Q: What does r²SCAN give for cubic fluorite SnO₂?
A: The volume per atom is 11 Å^3/atom.
Experimentally, SnO2 (P42/mnm) has a volume of 11.92 Å³/atom (diffraction).

Task: estimate the GGA-PBEsol result for IrCo₂Si₆ (Immm) (remark: doubtful: it includes the strain energy of another functional's geometry).
Answer: formation enthalpy -0.6 eV/atom

Q: What does HSE06@PBE give for cubic KTaO₃ (-1.5% uniaxial strain along [111])?
A: The computed Eg^dir is 4.393 eV.
In experiments on unstrained KTaO3 (Pm-3m), the smallest direct gap is 4.15 eV (295 K, spectroscopic ellipsometry).

Task: estimate the PBE+D4 result for wurtzite LiF (at 6 GPa).
Answer: volume per atom 9 Å^3/atom
Measurements on LiF (Fm-3m) at ambient pressure find a volume of 8.17 Å³/atom (diffraction).

Task: estimate the GGA-PBE result for a free-standing 2D crystal of Sb₂Te₃ (+3% biaxial strain in its plane) (remark: without LO-TO splitting).
Answer: highest phonon wavenumber at q = 0 (without LO–TO splitting) 158 cm^-1

Q: What does revPBE give for NaFeAs (P4/nmm) (-2% uniaxial strain along [001]) (remark: doubtful)?
A: The N(E) within ~0.2 eV of EF is 0.502 states/eV per atom.

Task: estimate the SCAN result for YAlO3 (R32) (-3% uniaxial strain along [0001]).
Answer: electron effective mass 0.54 m_0

Q: What does DFT-LDA give for Pb₄SSeTe₂ (R3m)?
A: The unit-cell parameter a is 4.353 angstrom, the lattice parameter c is 42.55 angstrom, the theoretical density is 8.526 g cm⁻³, the mean nearest-neighbour distance is 3.048 angstrom, the minimum first-shell distance around Se is 3.021 angstrom and the first-shell Se bond distance (max.) is 3.040 angstrom.

Q: What does revPBE give for NaYBi₆ (P4/mmm) (-2% biaxial strain in the (001) plane) (remark: doubtful: it relaxed to a cell whose proportions differ from the given one's by over 8%)?
A: The computed bandgap energy is 0.0 eV.

Q: What does PET-MAD-S 1.6 (machine-learned potential) give for a free-standing 2D crystal of NiO₂ (+3% biaxial strain in its plane)?
A: The strain energy per atom is 23.45 meV atom⁻¹ and the average in-plane stress (tensile positive) is 5.300 N/m.

Task: estimate the GGA-PBEsol result for MgAl₂ (Fd3̄m) (+1.5% biaxial strain in the (001) plane).
Answer: theoretical density 2.305 g cm⁻³, mean nearest-neighbour distance 2.845 angstrom, minimum first-shell distance around Mg 3.136 angstrom, first-shell Mg bond distance (max.) 3.322 angstrom and strain perpendicular to the (001) plane -1.396 %

Q: What does GGA-PBEsol give for Sn₂GeSiO₈ (Cmm2)?
A: The formation enthalpy is -1.9 eV/atom.

Q: What does DFT-LDA give for CuSnO₂ (P4mm) (remark: doubtful: it relaxed to a cell whose proportions differ from the given one's by over 8%)?
A: The lowest zone-center optical phonon frequency (negative if imaginary) is 159.3 cm^-1.

Task: estimate the HSE result for HfTiS₄ (P3m1).
Answer: computed Eg^dir 1.303 eV

Q: What does mBJ give for SnSi₅ (P3m1)?
A: The computed Eg^dir is 0.863 eV.

Task: estimate the r²SCAN result for TiO2 (P42/nmc).
Answer: theoretical density 4.494 g cm⁻³, mean nearest-neighbour distance 1.884 angstrom, unit-cell parameter a 3.367 angstrom, lattice parameter c 5.206 angstrom and mean Ti-site bond distance (CN = 4) 1.884 angstrom
In experiments on TiO2 (phase not stated), the density is 4.24 g/cm³ (given as specific gravity).

Q: What does r²SCAN give for Sr₃Zr₂RuO₉ (P4/mmm)?
A: The N(E) within ~0.4 eV of EF is 0.136 states/eV per atom, the DOS spin polarization near EF is -80.30 % and the maximum site-projected spin moment is 1.211 μ_B.

Task: estimate the LDA+SOC result for NaAs (P4/mmm).
Answer: average Fermi velocity 10.96 10⁵ m/s

Q: What does LAK give for FeCo2Si (Fm-3m) (+1% biaxial strain in the (001) plane) (remark: doubtful)?
A: The N(E) within ~0.2 eV of EF is 0.144 states/eV per atom and the DOS spin polarization near EF is 91.96 %.

Task: estimate the PW91 result for Be₁₂Pt (I4/mmm).
Answer: N(E) within ~0.4 eV of EF 0.140 states/eV per atom

Task: estimate the GGA-PBEsol result for Mg2CdZn3O6 (P3m1) (+1.2% biaxial strain in the (11-20) plane).
Answer: unit-cell parameter a 3.071 angstrom, lattice parameter c 15.21 angstrom, theoretical density 6.122 g cm⁻³, mean nearest-neighbour distance 2.143 angstrom, minimum first-shell distance around Mg 2.109 angstrom and first-shell Mg bond distance (max.) 2.146 angstrom

Task: estimate the PBE+D3 result for Cd₂SSe (P3m1).
Answer: lowest zone-center optical phonon frequency (negative if imaginary) 35.14 cm^-1

Task: estimate the r²SCAN+rVV10 result for RuCoAl2 (P4/mmm).
Answer: N(E) within ~0.2 eV of EF 0.440 states/eV per atom and average Fermi velocity 5.285 10⁵ m/s

Task: estimate the HSE06@PBE result for InGaN₂ (P4̄m2) (+1% uniaxial strain along [100]).
Answer: computed Eg^dir 1.108 eV
When In0.5Ga0.5N (alloy, wurtzite, P63mc) is measured, the band gap is 1.75 eV (film, 295 K, optical absorption).

Task: estimate the DFT-LDA result for CaPbTi2O6 (Pmm2).
Answer: computed bandgap energy 2.3 eV

Q: What does HSEsol give for In₃ScAl₂N₆ (P31m) (-2.4% uniaxial strain along [11-20], other dimensions held)?
A: The computed bandgap energy is 2.2 eV.

Task: estimate the GGA-PBEsol result for GeSi₄C₅ (R3m).
Answer: hole effective mass mh* harmonically averaged over directions 0.581 m_0

Q: What does GGA-PBE give for TiVGeSi₃ (C2) (+1.6% uniaxial strain along [001], other dimensions held)?
A: The mean nearest-neighbour distance is 2.551 angstrom, the minimum first-shell distance around Ti is 2.562 angstrom and the first-shell Ti bond distance (max.) is 2.812 angstrom.

Q: What does r²SCAN give for Sr2BiNbO6 (P4/mmm)?
A: The theoretical density is 6.284 g cm⁻³, the mean nearest-neighbour distance is 2.226 angstrom, the unit-cell parameter a is 4.237 angstrom, the lattice parameter c is 8.435 angstrom and the mean Bi-site bond distance (CN = 6) is 2.180 angstrom.

Task: estimate the GGA-PBE result for Sr₂ZrTiO₆ (I4/m) (-3% biaxial strain in the (110) plane).
Answer: computed Eg^dir 2.784 eV

Task: estimate the GGA-PBEsol result for Na2GeO3 (Cmc21) (+0.75% biaxial strain in the (001) plane).
Answer: electron effective mass 0.42 m_0

Task: estimate the GGA-PBEsol result for NbAs (I4₁md) (-1.2% biaxial strain in the (001) plane) (remark: without LO-TO splitting).
Answer: highest phonon wavenumber at q = 0 (without LO–TO splitting) 280 cm^-1
In experiments on unstrained NbAs (non-centrosymmetric body-centred tetragonal (NbAs type), I41md), the highest zone-centre phonon is 268.2 cm⁻¹ (single crystal, 300 K, polarized micro-Raman).